Computed values

We ran HSE06 on a (100) film of Au3Sn4 (about 8 Å thick (on the ordered crystal's own axes), with Ge for the outermost Sn) (remark: doubtful) and found that its WF is 4.38 eV.
We ran AM05 on Al2CuNiRu (110) (space group #107) (8.4 Å film) and found that its WF is 4.67 eV.
We ran LDA on Al2Co3Mg (110) (space group #123) (4.0 Å film) and found that its WF is 3.99 eV.
We ran rMS-RPBEl on a (001) film of La8PdSn2 (about 13 Å thick (on the ordered crystal's own axes)) and found that its WF is 2.80 eV.
We ran HSE06 on Al2PtSr (11-20) (space group #166) (10.8 Å film) and found that its WF is 3.82 eV.
When InPdTi (10-10) (space group #189) (4.4 Å film) is calculated with r²SCAN (remark: doubtful), the WF is 4.27 eV.
We ran TM on a free-standing 2D crystal of ordered ZrS0.5SeTe0.5 (space group #8) (2 layers) (remark: doubtful) and found that its WF is 5.10 eV.
We ran r²SCAN on 3C-IrO3Sr (100) (5.6 Å film) and found that its WF is 4.45 eV. As measured, IrO3Sr (orthorhombic perovskite, Pnma) has a work function of 5.3 eV (film, XPS secondary electron cut-off).
We ran HISS on Co3Fe2Ni4 (100) (space group #12) (10.0 Å film) (remark: doubtful: the run may have ended in a false, metastable or unconverged electronic or spin state) and found that its WF is 3.79 eV.
When AgLaZn2 (110) (space group #225) (12.1 Å film) is calculated with r²SCAN+SOC, the WF is 3.13 eV.
When the (001) surface of Ta5Sb4 (space group I4/m) (7.0 Å film) is calculated with PBEsol, the WF is 4.50 eV.
When cubic barium silicide (001) (11.7 Å film) is calculated with HSE06, the WF is 2.96 eV.
We ran r²SCAN on NpS2 (001) (space group #129) (22.4 Å film) and found that its WF is 4.92 eV.
When a thin film exposing the (101) face of Au2NiZn3 (about 9 Å thick (on the ordered crystal's own axes), with Ag for the outermost Au) is calculated with r²SCAN, the WF is 4.11 eV.
When GaNi3Pt4 (100) (space group #139) (9.6 Å film) is calculated with HSE06 (remark: doubtful: the cells may be in different spin or electronic states, so their differences needn't come from the stated change), the WF is 4.72 eV.
When the (10-10) surface of Ca3AuSn3Ge2 (space group P-62m) (13.0 Å film) is calculated with HSE06, the WF is 3.06 eV.
We ran r²SCAN on ordered Hf0.5Zr0.5Zn2 (100) (space group #71) (4.3 Å film) and found that its WF is 4.27 eV.
We ran r²SCAN on tetraberyllium boride (100) (space group #129) (5.0 Å film) and found that its WF is 4.73 eV.
We ran PBEsol on dibarium silicide (001) (space group #62) (5.0 Å film) and found that its WF is 1.95 eV.
We ran PBEsol on O4Sc4Se4Ti (100) (space group #12) (13.1 Å film) and found that its WF is 3.91 eV.
When MgRhSi2 (010) (space group #63) (17.9 Å film) is calculated with r²SCAN+D3(BJ)-ATM, the WF is 3.55 eV.
When the (100) surface of Hf4Rh3Zn (space group I4/mmm) (6.9 Å film) is calculated with r²SCAN (remark: doubtful: the cells may differ in a second way, such as a distortion that only some of them made, so their differences needn't come from the stated change), the WF is 4.17 eV.
When Au3Ca2Sr (110) (space group #123) (10.3 Å film) is calculated with r²SCAN+SOC, the WF is 2.69 eV.
When Al2Cu2Ni (010) (space group #8) (3.5 Å film) is calculated with WC, the WF is 4.08 eV.
When CoIrNiRh (11-20) (space group #160) (3.9 Å film) is calculated with r²SCAN (remark: doubtful), the WF is 4.55 eV.
When Ba3In4Sr2 (10-11) (space group #164) (13.8 Å film) is calculated with HSE06, the WF is 2.31 eV.
We ran PBEsol on O4TiV (010) (space group #26) (8.7 Å film) and found that its WF is 4.86 eV.
We ran vdW-DF-cx on the (100) surface of PdAu4Ag3 (space group I4/mmm) (8.1 Å film) and found that its WF is 4.77 eV.
We ran HSE06 on CuNi2 (001) (space group #15) (10.1 Å film) (remark: doubtful) and found that its WF is 4.34 eV.
When the (10-11) surface of Ba2Au3 (space group R-3m) (12.2 Å film) is calculated with HSEsol, the WF is 1.96 eV.
We ran HSE06 on a thin film exposing the (010) face of SnTa5 (about 14 Å thick ({110} on the underlying cubic axes), with Nb for the outermost Ta) and found that its WF is 4.84 eV.
We ran r²SCAN on the (110) surface of TiRuFeGe (space group F-43m) (8.3 Å film) (remark: doubtful: the cells may be in different spin or electronic states, so their differences needn't come from the stated change) and found that its WF is 4.32 eV.